Computed values

1. orthorhombic AgAl3Ni2 in Cmmm: optB86b-vdW average volume per atom 13.3 Å³ per atom
2. tetragonal AlBaCdGa2 in I-4m2: PET-MAD-S 1.6 (machine-learned potential) polycrystalline shear modulus in the Voigt-Reuss-Hill approximation 35.05 GPa, E_VRH 85.19 GPa, C11 91.80 GPa, C12 22.00 GPa, C13 35.03 GPa, C33 80.77 GPa
3. SnSi7C8 in F-43m: PET-OMAD-S (machine-learned potential) compression modulus 201 GPa
4. monoclinic Al3N2O6Sc3 in C2/m: DFT (PBEsol) reciprocal of the direction-averaged inverse hole effective mass 1.314 m₀, polycrystalline shear modulus in the Voigt-Reuss-Hill approximation 66.77 GPa, E_VRH 179.1 GPa, Poisson's ratio ν_H in the Hill approximation 0.341, polycrystalline longitudinal sound velocity 8.582 km s⁻¹, transverse acoustic velocity v_T in polycrystalline form 4.213 km s⁻¹
5. tetragonal Nb3Ta2Ti in P4/mmm: r²SCAN+SOC DOS within ~0.2 eV of E_F 1.622 states/eV per atom
6. zinc-blende GaAs in F-43m: Tersoff (force field) average volume per atom 22.6 Å³ per atom; vs observed: volume = 22.59 Å³/atom (diffraction)
7. rhombohedral Mn3SiV2 in R-3m: r²SCAN+rVV10 (remark: doubtful) net magnetic moment μ 0.56 μ_B/atom
8. tetragonal ordered Mg0.5Zn0.5O in P-4m2, at 4.5 GPa: QSGW calculated minimum vertical band gap 5.696 eV; vs observed: Mg0.5Zn0.5O (alloy, P63mc): band gap = 4.5 eV (film)
9. trigonal ordered WSe1.5Te0.5 in P3m1: M06-SX calculated energy gap 1.42 eV
10. hexagonal MoNi2 in P6/mmm: WC average volume per atom 12.0 Å³ per atom
11. HfZr2Ti3Al6 in C2/m: HSE06 hybrid DFT average volume per atom 17.6 Å³ per atom
12. tetragonal Cr3Sb8W in P422: HSE06 hybrid DFT DOS within ~0.4 eV of E_F 0.410 states/eV per atom, spin polarization around the Fermi energy 19.60 %, maximum local spin moment 4.153 μ_B